r²SCAN gives CuZr8N8S5 (P2/m) a cell volume per atom of 14.9 Å^3/atom.
r²SCAN gives indium antimony telluride (In3SbTe2) (P-3m1) a cell volume per atom of 29.4 Å^3/atom.
r²SCAN+rVV10 predicts that gamma-calcium orthosilicate has a cell volume per atom of 13.6 Å^3/atom. When it is measured, the volume is 14.02 Å³/atom (diffraction).
r²SCAN predicts that LiCuO2 (C2/m) has a cell volume per atom of 9.3 Å^3/atom.
r²SCAN+rVV10 gives MnNbO5 (P4/n) a cell volume per atom of 12.4 Å^3/atom.
r²SCAN+D4 predicts that Li3RhH(C6H3O3N)(C6H4O3N)3·4H2O (P1) has a cell volume per atom of 9.3 Å^3/atom.
PBEsol predicts that RbZr2OTe2 (P4/mmm) has a cell volume per atom of 26.4 Å^3/atom.
r²SCAN+U+rVV10 predicts that SrNi4O8 (R-3m) has a cell volume per atom of 12.6 Å^3/atom.
r²SCAN gives Ti12Ta6Sn5C12Sb4 (P-62m) a cell volume per atom of 14.8 Å^3/atom.
r²SCAN gives Mo13C10 (Immm) a cell volume per atom of 11.1 Å^3/atom.
r²SCAN gives tetragonal tantalum oxide phosphate a cell volume per atom of 11.8 Å^3/atom. In the lab, TaO(PO4) (P21/c) shows a volume of 14.08 Å³/atom (diffraction).
BEEF-vdW gives La2Pd (C2/m) a cell volume per atom of 30.6 Å^3/atom.
r²SCAN gives Li2Pt3P (R-3m) a cell volume per atom of 15.2 Å^3/atom.
r²SCAN gives magnesium ditantalate (MgTa2O6) (P321) a cell volume per atom of 11.5 Å^3/atom. Experiment gives MgTa2O6 (P42/mnm) a volume of 11.38 Å³/atom (diffraction).
r²SCAN gives Mo4Si7 (P-4c2) a cell volume per atom of 14.4 Å^3/atom.
r²SCAN predicts that Hf3TaNi4AlSn3 (P-42m) has a cell volume per atom of 18.0 Å^3/atom.
r²SCAN gives Ba32Y15AgO46(O2)F16 (Cm) a cell volume per atom of 18.7 Å^3/atom.
r²SCAN+rVV10 gives Cd3TeSeS (P63mc) a cell volume per atom of 29.2 Å^3/atom.
r²SCAN+U gives YCu31O48 (R3) a cell volume per atom of 9.7 Å^3/atom.
r²SCAN predicts that Si4Te5Se3 (I-4) has a cell volume per atom of 61.6 Å^3/atom.
r²SCAN gives HfGe (P21/m) a cell volume per atom of 18.1 Å^3/atom.
r²SCAN gives Re3Si (P42/n) a cell volume per atom of 14.1 Å^3/atom.
r²SCAN gives NaTa11B4Bi2 (Pmmm) a cell volume per atom of 16.5 Å^3/atom.
r²SCAN predicts that tetragonal BaNi2As2 (I4/mmm) has a cell volume per atom of 20.1 Å^3/atom.